Computed values

Ru2NbV3 (space group P4/mmm) by LDA => cell volume per atom 13.5 Å³/atom
Cs2Sb2TeSe3 (space group P1) by PET-OMat-S+D3(BJ) (machine-learned potential) => cell volume per atom 40.9 Å³/atom
Co3Ni3Pt2 (space group R3m) by BEEF-vdW => cell volume per atom 12.6 Å³/atom
C40 CrSi2 (space group P6222), +1% uniaxial strain along [0001] by r2SCAN => cell volume per atom 11.7 Å³/atom [experimental value: unstrained CrSi2 (P6422): volume = 12.02 Å³/atom (diffraction)]
CF5NS2 (space group P-1) by r2SCAN+D3(BJ) => cell volume per atom 14.3 Å³/atom [experimental value: volume = 15.72 Å³/atom (diffraction)]
Co2RhTa (space group P4/mmm), (100) biaxial strain, ε = -3% by PBEsol => cell volume per atom 12.1 Å³/atom
MnBa2Se4 (space group Fmmm), [100] axis strained uniaxially by -2% by PET-OMat-S (machine-learned potential) (remark: not the ground state) => cell volume per atom 28.7 Å³/atom
Mo2ZrHfN4 (space group R3m) by PET-OMat-S (machine-learned potential) => cell volume per atom 11.0 Å³/atom
Bi2MgO6 (space group P-31m) by PBEsol+D3 => cell volume per atom 12.9 Å³/atom
AlCu2Pt2 (space group R-3m) by HISS => cell volume per atom 13.8 Å³/atom
SnCd4SiO8 (space group P2/m) by HSE06 => cell volume per atom 11.9 Å³/atom
C7H6N2 (space group P21), under 1 GPa by rVV10 => cell volume per atom 8.8 Å³/atom [experimental value: C7H6N2 (P21) at ambient pressure: volume = 9.55 Å³/atom (110 K, diffraction)]